Al20 La1 Ti2 (space group Fd-3m) / revPBE+D3 / longitudinal wave velocity v_l: 7.59 km s⁻¹ / shear sound velocity: 4.67 km s⁻¹ / θ_D: 603 K
monoclinic bismuth oxide / vdW-DF-cx / longitudinal wave velocity v_l: 3.45 km s⁻¹ / shear sound velocity: 1.85 km s⁻¹ / θ_D: 240 K; vs measured: Debye temperature = 316 K (α)
Eu1 P2 Zn2 (space group P-3m1) / revPBE+D3 / longitudinal wave velocity v_l: 4.70 km s⁻¹ / shear sound velocity: 2.72 km s⁻¹ / θ_D: 337 K
C15 HfZn2 (space group Fd-3m) / rVV10 / longitudinal wave velocity v_l: 4.29 km s⁻¹ / shear sound velocity: 2.37 km s⁻¹ / θ_D: 307 K; vs measured: Debye temperature = 289 K (cubic Laves phase, MgCu2 type, polycrystal, calorimetric, at 0 K, zero field)
zinc-blende ZnS / vdW-DF3-opt2 / longitudinal wave velocity v_l: 5.37 km s⁻¹ / shear sound velocity: 2.85 km s⁻¹ / θ_D: 346 K; vs measured: longitudinal speed of sound = 5.36 km/s (sphalerite), transverse speed of sound = 2.776 km/s (295 K, Voigt-Reuss-Hill average of measured elastic constants), Debye temperature = 315 K (zincblende)
α-scandium / AM05 / longitudinal wave velocity v_l: 5.70 km s⁻¹ / shear sound velocity: 3.30 km s⁻¹ / θ_D: 379 K; vs measured: longitudinal speed of sound = 5.57 km/s, transverse speed of sound = 3.07 km/s, Debye temperature = 345.3 K (α, 0 K, calorimetric)
bcc iron / DFT (PBEsol) / longitudinal wave velocity v_l: 6.57 km s⁻¹ / shear sound velocity: 3.53 km s⁻¹ / θ_D: 527 K; vs measured: longitudinal speed of sound = 5.96 km/s (bulk (plate) velocity), transverse speed of sound = 3.25 km/s (bcc, 298 K), Debye temperature = 467 K (bulk Fe, approximate value)
Laves phase RbBi2 / optB88-vdW / longitudinal wave velocity v_l: 2.44 km s⁻¹ / shear sound velocity: 1.14 km s⁻¹ / θ_D: 115 K; vs measured: Debye temperature = 127 K (single crystal, calorimetric, low-temperature specific heat)
L10 PtHg / rVV10 / longitudinal wave velocity v_l: 3.17 km s⁻¹ / shear sound velocity: 1.31 km s⁻¹ / θ_D: 165 K; vs measured: PtHg (phase not stated): Debye temperature = 206 K (from two-phase Hg63Pt37 sample, Mössbauer recoil-free fraction)
KAl3(SO4)2(OH)6 (space group R-3m) / SCAN / longitudinal wave velocity v_l: 7.02 km s⁻¹ / shear sound velocity: 4.34 km s⁻¹ / θ_D: 667 K
Ba1 Sn5 (space group P6/mmm) / DFT (PBEsol) / longitudinal wave velocity v_l: 3.09 km s⁻¹ / shear sound velocity: 1.62 km s⁻¹ / θ_D: 174 K; vs measured: Debye temperature = 182 K (roughly, from the low-temperature heat capacity, on a single crystal)
titanium aluminum carbide 312 MAX phase / revTPSS / longitudinal wave velocity v_l: 9.01 km s⁻¹ / shear sound velocity: 5.63 km s⁻¹ / θ_D: 793 K; vs measured: longitudinal speed of sound = 8.88 km/s (polycrystal, ultrasonic pulse-echo), transverse speed of sound = 5.44 km/s (polycrystal, ultrasonic pulse-echo), Debye temperature = 758 K (312 MAX phase, from elastic constants)
1T-hafnium ditelluride / vdW-DF2 / longitudinal wave velocity v_l: 2.47 km s⁻¹ / shear sound velocity: 1.45 km s⁻¹ / θ_D: 135 K
lead (space group Fm-3m) / vdW-DF3-opt2 / longitudinal wave velocity v_l: 2.32 km s⁻¹ / shear sound velocity: 1.04 km s⁻¹ / θ_D: 109 K; vs measured: longitudinal speed of sound = 1.96 km/s (298 K), transverse speed of sound = 700 m/s, or 0.7 km/s (rolled), Debye temperature = 86 K (fcc)
Al3 Ce1 Ni2 (space group P6/mmm) / revTPSS / longitudinal wave velocity v_l: 6.22 km s⁻¹ / shear sound velocity: 3.71 km s⁻¹ / θ_D: 487 K
Au2 Ge2 La1 (space group I4/mmm) / rev-vdW-DF2 / longitudinal wave velocity v_l: 3.53 km s⁻¹ / shear sound velocity: 1.71 km s⁻¹ / θ_D: 206 K